crystal; symmetry; case; theory; remark; ω_max(Γ) [cm-1]; observed
KTlGeCl5Br; No. 44; using the RbTlGeCl5Br cell parameters; PBEsol; without LO-TO splitting; 300; -
WVS3Se; No. 156; +0.5% (0001) biaxial strain; rVV10; without LO-TO splitting; 394; -
KCdClBr2; No. 11; using the RbCdClBr2 cell parameters; r²SCAN; without LO-TO splitting; 238; -
NaCu3O2; No. 3; -; r²SCAN; without LO-TO splitting; 673; -
wolframite InTaO4; P2/c; +1% biaxial strain in the (001) plane; HSE06; without LO-TO splitting; 819; unstrained InTaO4 (P2/c): highest zone-centre phonon 829 cm⁻¹ (powder, Raman scattering)
VPt; P4/mmm; +2% biaxial strain in the (001) plane, other dimensions held; HSE06; without LO-TO splitting; 222; -
Ga2SeTe2; R-3m; on the lattice of Sb2SeTe2; r2SCAN+rVV10; without LO-TO splitting; 178; -
Cu2InAlS3Se; P1; -; PET-MAD-S 1.6 (machine-learned potential); without LO-TO splitting; 414; -
Cu2CrS4; No. 111; +2% (001) biaxial strain, out-of-plane dimension fixed; LDA; without LO-TO splitting; 488; -
Sb2SSeTe; No. 11; +1% (010) biaxial strain; r2SCAN+D3(BJ); without LO-TO splitting; 269; -
NiAuCu2; R3m; -; PET-OMat-S (machine-learned potential); without LO-TO splitting; 258; -
SrNiSeO6; No. 149; 2 GPa; r²SCAN; without LO-TO splitting; 733; -
Hf2InN; P63/mmc; -; HSE06; without LO-TO splitting; 540; -
B5N3PAs; No. 44; shear strain of +2.25% between the [001] and [100] directions; HSE06; without LO-TO splitting; 1070; -
CdGeBi2; I-42d; -; SevenNet-l3i5 (machine-learned potential); without LO-TO splitting; 159; -
MgHg3S2Te2; No. 160; -; PBEsol; without LO-TO splitting; 275; -
Ca3ZnAg2; P4/mmm; -; PBEsol; without LO-TO splitting; 170; -
MgMoN2; P63/mmc; +2% uniaxial strain along [0001]; PBEsol; without LO-TO splitting; 766; -
LaIr; No. 166; -; PET-OMat-S (machine-learned potential); without LO-TO splitting; 206; -
LaCo2Al; R-3m; on the lattice of LaPd2Al; PET-OMat-S (machine-learned potential); without LO-TO splitting; 286; -
CdSn3O4; No. 25; -; r2SCAN+rVV10; without LO-TO splitting; 522; -
MnAlSn; No. 62; +1.6% (001) biaxial strain; PET-OMat-S (machine-learned potential); without LO-TO splitting; 356; -
chalcopyrite CuGaSe2; -; -0.5% (100) biaxial strain; PBEsol; without LO-TO splitting; 245; unstrained CuGaSe2 (chalcopyrite, I-42d): highest zone-centre phonon 273 cm⁻¹ (single crystal, E mode, Raman)
KLaO2; No. 194; -; r²SCAN; without LO-TO splitting; 443; -
PbLaAgSeTe2; No. 63; -; PET-OMAD-S (machine-learned potential); without LO-TO splitting; 155; -
BaSb2B2O7; No. 155; -; PET-OMAD-S (machine-learned potential); without LO-TO splitting; 996; -
Mg2Pb2SnS5; No. 160; uniaxially strained by -2.4% along [0001]; MACE-MPA-0 (machine-learned potential); without LO-TO splitting; 290; -
VMnGa; No. 107; using the VMnAl cell parameters; MACE-MPA-0 (machine-learned potential); without LO-TO splitting; 270; -
In7PAs6; No. 160; uniaxial [11-20] strain of +2%, laterally clamped; SevenNet-0+D3(BJ) (machine-learned potential); without LO-TO splitting; 306; -
LaSc3S4; Pm-3m; -0.75% biaxial strain in the (001) plane; HSE12; without LO-TO splitting; 404; -
AlB4P5; R3m; -; r²SCAN; without LO-TO splitting; 793; -
K4AuCl3; Pm-3m; -; r²SCAN; without LO-TO splitting; 141; -